* Hf2ZrAu (P42/mmc, tetragonal): r²SCAN mean atomic volume 20.4 Å3/atom
* V2MoO6 (P42/mnm, tetragonal): r²SCAN mean atomic volume 10.3 Å3/atom
* Ti2Nb4C (C2/m, monoclinic): r2SCAN+rVV10 mean atomic volume 15.8 Å3/atom
* alpha-Sb2O3: PBE mean atomic volume 19.4 Å3/atom; vs experiment: volume 17.17 Å³/atom (diffraction)
* Th3Pt3Sb4 (P3m1): r2SCAN+rVV10 mean atomic volume 28.2 Å3/atom
* Eu2SBr2 (P-3m1, trigonal): r2SCAN+rVV10 mean atomic volume 30.6 Å3/atom
* Sc2H (P-3m1): PBE mean atomic volume 17.2 Å3/atom
* CsNiO2 (C2/c, monoclinic): r2SCAN+U mean atomic volume 22.1 Å3/atom
* CaPd3Si2 (P6/mmm, hexagonal): r²SCAN mean atomic volume 17.0 Å3/atom
* Co2WCl7 (P2/c, monoclinic): r2SCAN+U+rVV10 mean atomic volume 25.9 Å3/atom
* ordered Na0.5Li1.5SO4 (P1, triclinic): HSE06 mean atomic volume 12.3 Å3/atom
* PaN2 (P-3m1): PBEsol mean atomic volume 13.3 Å3/atom